We ran PBEsol+SOC on the point defect Al_Zn in Y2NiZnO6 (space group R-3) (substitution level 1/4) and found that its net spin moment of the cell is 1 μB, its largest spin moment on one atom is 0.243 μB and its largest orbital moment on one atom, in size is 0.018 μB.
We ran r²SCAN on a neutral Sb vacancy in Ti5Ge2Sb (space group I4/mcm) (32-atom cell) and found that its mean outward shift of the defect site's first shell of neighbours is -0.031 Å and its largest shift of a host atom is 0.069 Å.
We ran GAM on Mg2SbAsTe4Br2 (space group Cm) and found that its volume is 35.5 Å³/atom.
We ran GGA-PBEsol on SrTeO4 (space group C2/c) and found that its volume is 14.2 Å³/atom. In the lab, SrTeO4 (Pbcn) shows a volume of 15.40 Å³/atom (295 K, diffraction).
When Mn2TiSe4 (space group P-1) is calculated with r²SCAN, the density of states within about 0.4 eV of the Fermi level is 0.359 states/eV per atom, the spin polarisation near the Fermi level is 70.68 % and the largest spin moment on one atom is 4.283 μB.
We ran r²SCAN on a (001) film of NbV6Mo2 (about 9 Å thick (on the ordered crystal's own axes), with Ti for the outermost V) and found that its density of states within about 0.2 eV of the Fermi level is 1.174 states/eV per atom.
We ran r2SCAN+rVV10 on Se substituting for S (site 2 of 3) in Cr5S8 (space group C2/m) (1 in 16) (remark: not the ground state) and found that its density of states within about 0.4 eV of the Fermi level is 0.281 states/eV per atom, its spin polarisation near the Fermi level is 93.75 %, its net spin moment of the cell is 28 μB and its largest spin moment on one atom is 2.969 μB.
When a neutral Y vacancy (site 2 of 3) in Y5RhAu4 (space group P4/mmm) (40-atom cell, from the pure elements) is calculated with SevenNet-l3i5 (machine-learned potential), the formation energy is 2.00 eV.